In the lab, the (110) surface of InP (F-43m) shows an ionisation energy of 5.69 eV ((110) face, photothreshold). We ran PBE+D3(BJ) on the (110) surface of ZB indium phosphide (10.5 Å slab) and found that its ionization energy is 5.27 eV.
We ran PET-OMAD-S (machine-learned potential) on a neutral Sn vacancy (site 3 of 3) in SnSi3 (space group R3) (24-atom cell, Si-rich) and found that its defect formation enthalpy ΔHf is 2.90 eV.
We ran PBEsol+D3(BJ) on a neutral antimony monovacancy (V_Sb) in rhombohedral antimony triselenide (35-atom supercell, Se-rich conditions) (remark: doubtful: it includes the strain energy of another functional's geometry) and found that its defect formation enthalpy ΔHf is 1.57 eV.
Experimentally, GaSe (P-6m2) has an ionisation energy of 5.4 eV (ultraviolet photoemission in ultrahigh vacuum). We ran HSE06@PBE on a nanosheet of gallium selenide (GaSe) (space group P-6m2, #187) (4-layer) and found that its ionization energy is 5.53 eV.
When a nanosheet of indium monoselenide (InSe) (space group R3m, #160) (2-layer) is calculated with GLLB-SC, the conduction-band effective mass is 0.18 mₑ.
We ran rVV10 on Al2BN3 (space group Amm2, #38) and found that its average nearest-neighbor distance around Al (CN = 3) is 1.814 Å.
When a neutral N vacancy (next to 4 Al and 2 Ga) in Al3GaN4 (space group Pm-3m) (32-atom cell, from the pure elements) is calculated with MACE-MPA-0 (machine-learned potential), the defect formation enthalpy ΔHf is 3.80 eV.
We ran PBE+D3(BJ) on V substituting for Sn (site 1 of 2) in Sn3GeSe8 (space group P-3m1) (1 in 9) and found that its ΔE_sub is -0.47 eV.
We ran LDA on the (10-10) surface of NbMnGe (space group P-62m) (5.5 Å film) and found that its calculated Eg is 0.00 eV.
We ran PET-MAD-S 1.6+D3(BJ) (machine-learned potential) on a nanosheet of CdCl2-type cadmium bromide (3-layer) and found that its cleavage energy Ecl is 0.25 J/m².
When the (10-11) surface of ilmenite-type LiNbO3 (space group R-3) (8.7 Å film) is calculated with MACE-MPA-0 (machine-learned potential), the specific surface energy is 0.68 J/m².
When YGa3 (space group P6_3/mmc, #194) is calculated with PBEsol, the mean atomic volume is 18.7 Å3/atom.